Simulation summary

Task: estimate the GGA-PBEsol result for As2GeOSi [#9] (on the lattice of GeSiSb2O).
Answer: electron effective mass m* 0.58 m0

Q: What does GGA-PBE give for defect chalcopyrite ZnGa2S4 [I-4] (+2% biaxial strain in the (001) plane, other dimensions held)?
A: The harmonic average of the effective mass of holes over crystal directions is 0.499 m0, the energy difference ΔE with respect to the unstrained lattice is 4.827 meV per atom and the average in-plane normal stress (+ tensile, − compressive) is 1.697 GPa.

Task: estimate the rev-vdW-DF2 result for CrNiCl3Br3 [R3].
Answer: DOS within ~0.2 eV of EF 0.778 states/eV per atom, spin polarization around the Fermi energy -61.43 % and maximum local spin moment 2.753 μ_B

Task: estimate the GFN1-xTB (tight binding) result for ordered Si0.5Ge0.3Sn0.2 [#160] (+0.75% biaxial strain in the (0001) plane).
Answer: atomic volume 25 Å³/atom

Q: What does rigid-ion Morse (force field) give for O6TiZr2 [#71] (at 6 GPa)?
A: The lowest zone-centre optic mode frequency (negative when imaginary) is 60.42 1/cm.

Q: What does GGA-PBEsol give for SnGeSi2O8 [Imm2] (-1% biaxial strain in the (010) plane)?
A: The electron effective mass m* is 0.32 m0.

Q: What does GGA-PBEsol give for CaHfS3 [#156] (on the lattice of SrHfS3)?
A: The avg. NN distance rNN is 2.636 angstrom and the mean distance d_avg of the 8 nearest atoms from the Ca site is 3.055 angstrom.

Q: What does GGA-PBE give for C4Nb3Zr [#166] (-3% biaxial strain in the (0001) plane)?
A: The DOS within ~0.2 eV of EF is 0.322 states/eV per atom, the energy difference ΔE with respect to the unstrained lattice is 39.57 meV per atom and the average in-plane normal stress (+ tensile, − compressive) is -18.58 GPa.

Q: What does HSE06@PBE give for Cd4HgTe5 [I-4] (+2% biaxial strain in the (001) plane)?
A: The theoretical lowest direct bandgap is 0.989 eV.
Experimentally, unstrained Cd4HgTe5 (alloy, F-43m) has a band gap of 1.05 eV (300 K, optical transmission).

Q: What does TPSS give for GeSi2 [#164]?
A: The theoretical lowest direct bandgap is 1.043 eV.

Q: What does LDA give for rhombohedral Cl3CsGe (+0.75% uniaxial strain along [1-100])?
A: The theoretical Eg is 2.0 eV.

Task: estimate the GGA-PBE result for CO8SiSn2 [#5].
Answer: electron effective mass m* 0.56 m0